We ran DFT (r2SCAN) on Al2NP (space group P3m1) (remark: without LO-TO splitting) and found that its highest optical phonon frequency at Γ is 665 cm⁻¹.
When Si2Sn (space group Imm2) is calculated with GFN1-xTB (tight binding) (remark: without LO-TO splitting), the highest optical phonon frequency at Γ is 478 cm⁻¹.
We ran DFT-LDA on Ge7Si (space group Pmm2) (ε_biax = +3% in the (100) plane, all other strains zero) (remark: without LO-TO splitting) and found that its highest optical phonon frequency at Γ is 369 cm⁻¹.
We ran DFT (PBEsol) on Al2Bi3Ga (space group Imm2) (remark: without LO-TO splitting) and found that its highest optical phonon frequency at Γ is 279 cm⁻¹.
When Ge3N8Si3 (space group P-6) (under biaxial strain of +1% in the (0001) plane) is calculated with PET-OMAD-S (machine-learned potential) (remark: without LO-TO splitting), the highest optical phonon frequency at Γ is 948 cm⁻¹.
When Al2In (space group I4/mmm) (at 4 GPa) is calculated with PET-OMAD-S (machine-learned potential) (remark: without LO-TO splitting), the highest optical phonon frequency at Γ is 294 cm⁻¹.
When Al2BaHfO6 (space group P4/mmm) is calculated with MACE-MPA-0 (machine-learned potential) (remark: without LO-TO splitting), the highest optical phonon frequency at Γ is 842 cm⁻¹.
We ran DFT-LDA on alpha-AlH3 (remark: without LO-TO splitting) and found that its highest optical phonon frequency at Γ is 1895 cm⁻¹.
When Ge3Si (space group C2/m) (under biaxial strain of -3% in the (001) plane) is calculated with DFT (PBEsol) (remark: without LO-TO splitting), the highest optical phonon frequency at Γ is 488 cm⁻¹.
When AuPt (space group P-6m2) (under biaxial strain of +1.5% in the (0001) plane) is calculated with DFT (PBEsol) (remark: without LO-TO splitting), the highest optical phonon frequency at Γ is 169 cm⁻¹.
When alpha-quartz O2Si (space group P3221) (under biaxial strain of +2.4% in the (0001) plane) is calculated with DFT (PBEsol) (remark: without LO-TO splitting), the highest optical phonon frequency at Γ is 1148 cm⁻¹. As measured, unstrained O2Si (P3221) has a highest zone-centre phonon of 1157 cm⁻¹ (1.5 K, infrared reflectivity fit).
When a 2D form of B2NP (-1.5% equibiaxial in-plane strain) is calculated with DFT (PBEsol) (remark: without LO-TO splitting), the highest optical phonon frequency at Γ is 1313 cm⁻¹.
When Co2GaAl (space group P4/mmm) (+2% biaxial strain in the (110) plane) is calculated with AM05 (remark: without LO-TO splitting), the highest optical phonon frequency at Γ is 357 cm⁻¹.
We ran PET-OMat-S+D3(BJ) (machine-learned potential) on BaO6SnSrTi (space group Pmmm) (at 2.5 GPa) (remark: without LO-TO splitting) and found that its highest optical phonon frequency at Γ is 770 cm⁻¹.
We ran SevenNet-l3i5 (machine-learned potential) on GeHf2Si3Ti2 (space group Pm) (remark: without LO-TO splitting) and found that its highest optical phonon frequency at Γ is 409 cm⁻¹.
When Hf4C3Si (space group P63/mmc) is calculated with DFT (PBEsol) (remark: without LO-TO splitting), the highest optical phonon frequency at Γ is 660 cm⁻¹.